Simulation summary

ordered HgSe0.75S0.25 (P-43m) by PET-MAD-S 1.6 (machine-learned potential) → volume per atom 28.9 Å3/atom
In4GaPAs4 (Imm2) by SevenNet-0 (machine-learned potential) → volume per atom 27.6 Å3/atom
In2Ga4As3N3 (Cm) by PET-OMat-S (machine-learned potential) → volume per atom 18.6 Å3/atom
DyLuZn17 (R3m) by PET-OMat-S (machine-learned potential) → volume per atom 16.0 Å3/atom
KI (Fm-3m) by SevenNet-0 (machine-learned potential) → volume per atom 46.7 Å3/atom; vs experiment: volume 44.09 Å³/atom (diffraction)
CsZnBr3 (P63/mmc) by PET-OMat-S (machine-learned potential) → volume per atom 34.3 Å3/atom
ordered In0.625Al0.375Te (C2) by r²SCAN → volume per atom 32.1 Å3/atom
Al4InP3Sb2 (Cm) by PET-MAD-S 1.6 (machine-learned potential) → volume per atom 24.9 Å3/atom